DFT results

Formula  Space group  Functional  B<sub>0</sub> [GPa]  experiment
Sb<sub>10</sub>Se<sub>3</sub>  R-3m, #166  r²SCAN+rVV10  38  -
Bi2SiO5  Cmc21  r²SCAN+D4  82  Bi2SiO5 (monoclinic ferroelectric, Cc): bulk modulus 69 GPa (300 K, high-pressure synchrotron powder XRD)
GaO<sub>6</sub>TaTi  P4<sub>2</sub>nm, #102  r²SCAN+rVV10  241  -
As<sub>7</sub>In<sub>8</sub>N  F-43m, #216  r2SCAN  62  -